Simulation summary

vdW-DF-C09 gives ordered Ge0.25Si0.75 [R-3] (+1% biaxial (0001) strain at constant perpendicular cell length) a DOS within ~0.2 eV of EF of 0.102 states/eV per atom.

PBEsol+U+SOC predicts that EuPdGe3 [I4mm] has a maximum site-projected spin moment of 6.681 μB and a maximum on-site orbital magnetic moment (absolute value) of 0.045 μB.

r²SCAN gives Zr4AsC2S [P-6m2] (in the unit cell of Zr4AsN2S) a mean nearest-neighbour distance of 2.412 angstrom and a ⟨d⟩ from the C site to its 6 NNs of 2.326 angstrom.

rVV10 gives Tl4CuAg3S4 [I-42m] (remark: doubtful: the gap is so narrow that the bands may be inverted) a directional harmonic mean hole mass ⟨1/mh*⟩⁻¹ of 0.830 m_e.

r²SCAN predicts that Zr2CaTeO8 [Cmmm] (ε_biax = -3% in the (001) plane) has a lowest optical-branch frequency at the BZ center (negative for an imaginary mode) of 17.27 cm⁻¹.

BEEF-vdW gives Cu4PdSb [F-43m] a DOS within ~0.2 eV of EF of 0.419 states/eV per atom.

Stillinger-Weber (force field) gives Zn3SSeTe [Cm] (+2.25% shear strain between [001] and [010]) an E(ε) − E(0) of 1.500 meV atom⁻¹ and a shearing stress of 0.906 GPa.

r²SCAN gives ordered InP0.75As0.25 [Amm2] a calculated lowest direct band-gap energy E_dir of 0.736 eV.

SevenNet-l3i5 (machine-learned potential) gives Sc2Co3Ir [R-3m] a lowest optical-branch frequency at the BZ center (negative for an imaginary mode) of 71.97 cm⁻¹.

GGA-PBEsol predicts that ordered MgS0.5Se0.25Te0.25 [R3m] has a me* of 0.22 m_e.

PET-MAD-S 1.6 (machine-learned potential) gives NbTa2Si [Ama2] a V/N of 16.7 Å3/atom.

Experiment gives BiMgK (P4/nmm) at ambient pressure a band gap of 0.02 eV (single crystal, 5.2 K, scanning tunnelling spectroscopy). GW (G0W0@r2SCAN) predicts that BiMgK [P4/nmm] (pressure: 2 GPa) has a calculated bandgap of 1.60 eV.

In the lab, WSrO4 (I41/a) shows a highest zone-centre phonon of 921 cm⁻¹ (room-temperature Raman scattering). GGA-PBEsol gives WSrO4 [P2/c] (remark: without LO-TO splitting) a highest Γ-point phonon frequency of 889 cm⁻¹.

HSE06+BSE predicts that TaTlBa2O6 [Fm-3m] has a n at 589 nm including e–h interaction of 2.278.

In the lab, Au5Sn (R32) shows a formation enthalpy of -34.8 kJ/mol (ζ′, hcp). optB88-vdW predicts that Au5Sn [R32] (remark: doubtful: it includes the strain energy of another functional's geometry) has an enthalpy of formation of -0.03 eV atom⁻¹.

r²SCAN predicts that GaAgTe2O8 [C2/m] (remark: doubtful) has a directional harmonic mean hole mass ⟨1/mh*⟩⁻¹ of 3.777 m_e.

HSE predicts that CaMgSe2 [Cmcm] has a calculated bandgap of 3.11 eV.

OFR2 gives GaZnCaSr [F-43m] (remark: doubtful) a Fermi-surface average of vF of 5.933 10⁵ m/s.

HSE gives Sc2O2Se [P-3m1] (-2% uniaxial strain along [0001]) a calculated lowest direct band-gap energy E_dir of 3.056 eV, an E(ε) − E(0) of 3.719 meV atom⁻¹ and a σ (uniaxial, tension positive) of -4.028 GPa.

PET-OMat-S (machine-learned potential) predicts that In4AuNi [P4/mmm] has a V/N of 22.3 Å3/atom.

HSE gives KAsF4 [C2] a calculated bandgap of 6.24 eV.

PET-OMAD-S (machine-learned potential) gives AuZrGe2 [P4/mmm] a lowest optical-branch frequency at the BZ center (negative for an imaginary mode) of 69.83 cm⁻¹.

PET-OMat-S (machine-learned potential) gives InGaZnO4 [R3m] a V/N of 12.2 Å3/atom.

HSE12s gives YScC [P2/m] a DOS within ~0.4 eV of EF of 0.500 states/eV per atom and an excess enthalpy over a mechanical mixture of R-3m Y2C and R-3m Sc2C of 27.39 meV atom⁻¹.